Computed values

When Mo4NbSi in Amm2 is calculated with PBEsol, the density of electronic states g(E) within roughly 0.2 eV on either side of the Fermi level is 0.813 states/eV per atom.
When Sn2CGe in I-42d is calculated with PBEsol on HSE06 bands + SOC, the isotropically averaged electron mobility μe at 300 K is 50120 cm2/V·s, the μe,ab (300 K) is 49770 cm2/V·s, the c-axis electron mobility at 300 K is 50800 cm2/V·s, the 300 K hole mobility μp, avg. over crystal directions is 611.8 cm2/V·s, the hole drift mobility μp (⊥ c, T = 300 K) is 488.9 cm2/V·s and the μh along c at 300 K is 857.6 cm2/V·s.
We ran PBEsol on Mo3WNb in Cmcm (remark: doubtful: it relaxed to a cell whose proportions differ from the given one's by over 8%) and found that its bulk modulus K is 272 GPa.
When InZrSc2 in Pmmm is calculated with MS-B86bl (remark: doubtful: the average over energy may be far from the value at the Fermi level itself, and can even change the other way), the density of electronic states g(E) within roughly 0.2 eV on either side of the Fermi level is 1.107 states/eV per atom.
When W6AlTa in P4/mmm is calculated with MACE-MPA-0 (machine-learned potential) (remark: without LO-TO splitting), the top zone-centre optical mode is 279 1/cm.
We ran MACE-MPA-0 (machine-learned potential) on Ti4ZnInP2 in P-6m2 and found that its C44 is 77.33 GPa, its ν (Hill average) is 0.303, its isotropic aggregate VP is 5.628 km s⁻¹, its transverse acoustic velocity vT in polycrystalline form is 2.994 km s⁻¹ and its Debye temperature derived from elastic moduli is 384.9 K.
We ran LDA on ZrSc2Mg in P4/mmm and found that its density of electronic states g(E) within roughly 0.2 eV on either side of the Fermi level is 1.202 states/eV per atom and its mean magnitude of the group velocity on the Fermi surface is 2.134 10⁵ m/s.
We ran HSE06+D3(BJ) on Sn3Se4Te2 in C2/m and found that its density of electronic states g(E) within roughly 0.4 eV on either side of the Fermi level is 0.287 states/eV per atom.
We ran PBEsol on Zr2VAl3 in R-3m (-1.2% uniaxial strain along [0001]) and found that its lowest optical-branch frequency at the BZ center (negative for an imaginary mode) is 132.3 1/cm.
When SnHgAg2S2Se2 in C2 is calculated with r2SCAN, the formation enthalpy is -0.31 eV atom⁻¹.
When Ca2InNi2 in Immm is calculated with PET-OMat-S (machine-learned potential) (remark: without LO-TO splitting), the top zone-centre optical mode is 195 1/cm.
When dimagnesium germanide in Pnma is calculated with PET-OMAD-S (machine-learned potential), the volume per atom is 19.8 Å3/atom.
We ran LDA on zinc monoselenide in P6_3/mmc and found that its volume per atom is 18.0 Å3/atom. Experiment gives ZnSe (F-43m) a volume of 22.76 Å³/atom (diffraction).
When RuCs2O2Cl4 in I4/mmm is calculated with MACE-MPA-0 (machine-learned potential), the volume per atom is 33.3 Å3/atom.
We ran PBEsol on GaCuLu in P6_3/mmc and found that its density of electronic states g(E) within roughly 0.2 eV on either side of the Fermi level is 0.517 states/eV per atom, its Voigt–Reuss–Hill shear modulus is 59.89 GPa, its polycrystalline Young's modulus (Hill) is 149.0 GPa, its intraband plasma frequency ωp (isotropic average) is 5.723 eV, its Drude plasma frequency for light polarized in the basal plane is 4.831 eV and its c-axis Drude plasma frequency is 7.182 eV.
When 1T-hafnium(IV) sulfide in P-3m1 is calculated with r2SCAN+rVV10, the volume per atom is 22.4 Å3/atom.
When NiMnSi4 in P4/mmm is calculated with TASK, the density of electronic states g(E) within roughly 0.2 eV on either side of the Fermi level is 0.429 states/eV per atom.
We ran rVV10 on ZrHf3Se6Te2 in P2/m and found that its bulk modulus K is 32 GPa.
We ran PET-OMAD-S (machine-learned potential) on SnZrO4 in Cmmm (at 2 GPa) (remark: without LO-TO splitting) and found that its top zone-centre optical mode is 747 1/cm.
We ran HSE06 on NbNiP2 in P6_3/mmc and found that its density of electronic states g(E) within roughly 0.2 eV on either side of the Fermi level is 0.303 states/eV per atom.
When PbGeSTe in Cm is calculated with TASK, the hole eff. mass (directional harmonic avg.) is 0.148 m_e.
When Cs3Tl2InO6 in C2/m is calculated with r2SCAN, the static dielectric constant ε0 is 15.4.
When SrPdAg4 in P-6m2 is calculated with PET-OMat-S (machine-learned potential), the formation enthalpy is -0.29 eV atom⁻¹.
When In2GeTe in I-42d (-0.8% biaxial strain in the (001) plane) is calculated with r2SCAN, the lowest optical-branch frequency at the BZ center (negative for an imaginary mode) is 40.58 1/cm.